GGA-PBE gives CuAu-ordered InGaP2 [P-4m2] (-1.5% biaxial strain in the (001) plane) (remark: without LO-TO splitting) a highest Γ-point phonon frequency of 334 cm^-1. Measurements on unstrained InGaP2 (alloy, F-43m) find a highest zone-centre phonon of 372 cm⁻¹ (infrared transmission).
MACE-MPA-0 (machine-learned potential) gives AlAs3GaIn [No. 8] (remark: without LO-TO splitting) a highest Γ-point phonon frequency of 328 cm^-1.
PET-OMAD-S (machine-learned potential) gives Sc2PtZn [Fm-3m] (remark: without LO-TO splitting) a highest Γ-point phonon frequency of 245 cm^-1.
PET-OMat-S (machine-learned potential) gives zincblende BiGa (remark: without LO-TO splitting) a highest Γ-point phonon frequency of 171 cm^-1.
GGA-PBEsol predicts that Ti2CO2 [I-4m2] (at 3 GPa) (remark: without LO-TO splitting) has a highest Γ-point phonon frequency of 728 cm^-1.
rigid-ion Morse (force field) predicts that BaO6SrTi2 [No. 38] ((001) in-plane biaxial strain of +1.2%) (remark: doubtful; without LO-TO splitting) has a highest Γ-point phonon frequency of 689 cm^-1.
GGA-PBEsol gives InB2N2P [P3m1] (remark: without LO-TO splitting) a highest Γ-point phonon frequency of 962 cm^-1.
SevenNet-0 (machine-learned potential) gives Cd3LiMg2O8 [No. 160] (remark: without LO-TO splitting) a highest Γ-point phonon frequency of 510 cm^-1.